crystal	space group	case	theory	remark	result	measured
Rb2PtC2	P-3m1	-	DFT (r2SCAN)	-	density ρ 4.930 g cm⁻³; average nearest-neighbor distance 2.164 Å; a 5.400 Å; length of lattice vector c 5.203 Å; average nearest-neighbor distance at the 15-coordinate Rb site 3.665 Å	a = 5.369, c = 5.224 Å (diffraction)
ReMoTe4	-	two-dimensional crystal	DFT (PBE)	-	average nearest-neighbor distance 2.707 Å; distance between the outermost atomic planes 4.041 Å; a 3.413 Å; lattice parameter b 6.278 Å; average nearest-neighbor distance at the 6-coordinate Re site 2.724 Å	-
Cr2HF	P-4m2	-	MACE-MPA-0 (machine-learned potential)	not the ground state; doubtful: it relaxed to a cell whose proportions differ from the given one's by over 8%	cell volume per atom 17.7 Å³ per atom	-
RuIrO4	P-421m	+3% biaxial strain in the (110) plane	DFT (r2SCAN)	-	a 4.530 Å; length of lattice vector c 6.485 Å; density ρ 8.927 g cm⁻³; average nearest-neighbor distance 1.978 Å; d_min(O–first shell) 1.931 Å; longest O bond length in the first coordination shell 2.057 Å	-
ordered AgCl0.5I0.5	P4mm	-	r²SCAN+D4	-	formation enthalpy -0.51 eV/atom	-
NiRhCo2	P3m1	-	revTPSS	-	DOS near E_F (about ±0.2 eV) 0.986 states/eV per atom; average Fermi velocity 3.160 10⁵ m/s; spin polarisation in the vicinity of the Fermi level -47.32 %; largest atomic spin magnetic moment 1.773 μ_B	-
CsCl-type HgMn	Pm-3m	+1% uniaxial strain along [001]	DFT (PBEsol)	-	DOS near E_F (about ±0.4 eV) 0.587 states/eV per atom; largest atomic spin magnetic moment 3.549 μ_B; E(ε) − E(0) -0.043 meV/atom; σ (uniaxial, tension positive) -0.042 GPa	unstrained HgMn (Pm-3m): ordered moment = 3.7 μB (powder, for Mn, neutron diffraction)
TiCoGe	P-62m	+0.8% biaxial strain in the (0001) plane	MACE-MPA-0 (machine-learned potential)	-	E(ε) − E(0) 0.970 meV/atom; mean in-plane stress (negative in compression) 1.377 GPa	-
W3ReS4Se4	P3m1	-	PBE+D3(BJ)	-	formation enthalpy -0.63 eV/atom	-
Zr3MoN4	Cmmm	on the lattice of Ti3MoN4	DFT (PBEsol)	-	average nearest-neighbor distance 2.106 Å; average nearest-neighbor distance at the 6-coordinate Zr site 2.115 Å	-
Cs2InAlH6	Fm-3m	-	DFT (PBEsol)	-	theoretical E_g 0.23 eV	-
Al3AsSb2	P3m1	-3% biaxial strain in the (11-20) plane	DFT-LDA	-	minimum optical phonon frequency ω_min at the Γ point (imaginary modes negative) 42.38 cm⁻¹	-